Task: estimate the HSEsol result for Al$_{4}$BeGeN$_{6}$ in P2$_{1}$.
Answer: calculated smallest valence-to-conduction band separation at the same k-point 5.33 eV, calculated E$_{g}$ (with SOC) 5.33 eV, calculated density 3.84 g cm⁻³ and formation energy with respect to competing phases 14 meV atom⁻¹

Q: What does DFT-r2SCAN give for the barium tin iridium oxide Ba$_{3}$SnIr$_{2}$O$_{9}$ in P6$_{3}$/mmc?
A: The calculated smallest valence-to-conduction band separation at the same k-point is 0.40 eV.

Q: What does DFT-HSE06 give for the barium lanthanum oxide BaLa$_{2}$O$_{4}$ in Fd$\bar{3}$m?
A: The calculated smallest valence-to-conduction band separation at the same k-point is 4.83 eV and the calculated E$_{g}$ (with SOC) is 4.80 eV.

As measured, PbO (P4/nmm) has a smallest direct gap of 2.84 eV (300 K, optical absorption).
Task: estimate the SCAN result for PbO in R-3.
Answer: calculated smallest valence-to-conduction band separation at the same k-point 2.47 eV